{"formula": "Ti3Pt", "sg": "Pm-3n, cubic", "case": "substitutional Y on the Pt site, substitution level 1/8", "xc": "DFT (PBEsol)", "density of states within about 0.4 eV of the Fermi level [states/eV per atom]": 1.210}
{"formula": "Sc2MnS4", "sg": "I41/amd, tetragonal", "lab value": "Sc2MnS4 (cubic spinel, Fd-3m): ordered moment = 5.27 μB (single crystal, for Mn, 1.38 K, single-crystal neutron diffraction refinement)", "xc": "N12-SX", "remark": "not the ground state", "calculated widest gap near the Fermi level [eV]": 1.563, "calculated gap between filled and empty levels [eV]": 1.563, "largest spin moment on one atom [μB]": 4.274}
{"formula": "RhCu7", "sg": "Fm-3m, cubic", "case": "neutral Cu vacancy (next to 12 Cu), cell size N_atoms = 32", "xc": "DFT-LDA", "remark": "doubtful: the k-mesh, or the interpolation on it, may be too coarse", "density of states within about 0.4 eV of the Fermi level [states/eV per atom]": 0.501}
{"formula": "Zr2GaSb3", "sg": "P-4m2, tetragonal", "case": "substitutional Zn on the Ga site, substitution level 1/4", "xc": "GAM", "density of states within about 0.4 eV of the Fermi level [states/eV per atom]": 0.458}
{"formula": "Na2CrF4", "sg": "P21/c, monoclinic", "case": "substitutional Br on the F site (3-fold site), substitution level 1/16", "xc": "r²SCAN+rVV10", "net spin moment of the cell [μB]": 16, "largest spin moment on one atom [μB]": 3.291}
{"formula": "Mg6Bi2N", "sg": "Fm-3m, cubic", "xc": "DFT (PBEsol)", "formation energy [eV per atom]": -0.36}
{"formula": "W4Ag", "sg": "I4/m, tetragonal", "xc": "HISS", "density of states within about 0.4 eV of the Fermi level [states/eV per atom]": 0.507}
{"formula": "Zr2NbCN2", "sg": "I4/mmm, tetragonal", "case": "neutral antisite N on the C sublattice, 30-atom supercell, referenced to the pure elements", "xc": "r2SCAN meta-GGA", "formation energy [eV]": -1.17}